Simulation summary

Hf3Zr3NbN8 (hafnium zirconium niobium nitride) [R-3m, no. 166], neutral hafnium self-interstitial (Hf_i), 30-site supercell, all Δμ = 0 relative to the elemental phases
functional: r2SCAN
remark: doubtful
formation energy: -3.04 eV

Na2ThAs2 (sodium thorium arsenide) [P-3m1, no. 164], neutral vacancy on the thorium sublattice (V_Th), 45-atom simulation cell
functional: PBEsol
remark: doubtful: the cell isn't fully relaxed
total spin magnetic moment of the cell: 0.000 μ_B
maximum atom-resolved spin moment: 0.000 μ_B

In3P2As [Cc], (010) surface, 18.9 Å film
functional: LAK
remark: doubtful: it includes the strain energy of another functional's geometry
E_surf: 0.66 J m-2

TaNO [I4_1md, no. 109]
functional: HSE06
calculated direct band gap: 3.069 eV
measured: TaNO (C2/m): smallest direct gap = 2.59 eV (powder, optical)

pyrite-type PbO2 [Pa-3], Al substituting for Pb, 1 in 16
functional: vdW-DF-cx
remark: doubtful: it includes the strain energy of another functional's geometry
energy of substitution: -3.84 eV

Sc5C (scandium carbide) [R-3m, no. 166], oxygen substitutional on carbon (O_C), 1 out of 4
functional: r2SCAN+D3(BJ)-ATM
DOS near E_F (about ±0.4 eV): 1.195 states/eV per atom

TiCoNiZn [I-4m2], (100) surface, 7.7 Å film
functional: vdW-DF-C09
DOS near E_F (about ±0.2 eV): 0.786 states/eV per atom

2H-Si(10-11) surface, 13.2-Å-thick slab passivated with hydrogen
functional: HSE06
calculated direct band gap: 1.606 eV
surface energy referenced to the bulk and molecular H2: 0.275 J m-2
measured: bulk Si (diamond, Fd-3m): smallest direct gap = 3.3 eV (300 K)

WN (tungsten nitride) [Cmcm, no. 63]
functional: HSE06
DOS near E_F (about ±0.4 eV): 0.246 states/eV per atom

SrIrNiSb2 (strontium iridium nickel antimonide) [P4/nmm, no. 129], (100) facet, 6.8 Å thick layer
functional: PBEsol
E_surf: 0.93 J m-2

SiO2 [P6_322, no. 182]
functional: HSE12s
calculated largest E_g near the Fermi energy: 7.652 eV
calculated HOMO-LUMO energy gap ΔE_HL: 7.652 eV
measured: SiO2 (quartz, P3121): band gap = 9.0 eV (approximate)

TaVB3 (tantalum vanadium boride) [Cmcm, no. 63]
functional: PET-MAD-S 1.6 (machine-learned potential)
formation energy from the elements: -0.82 eV per atom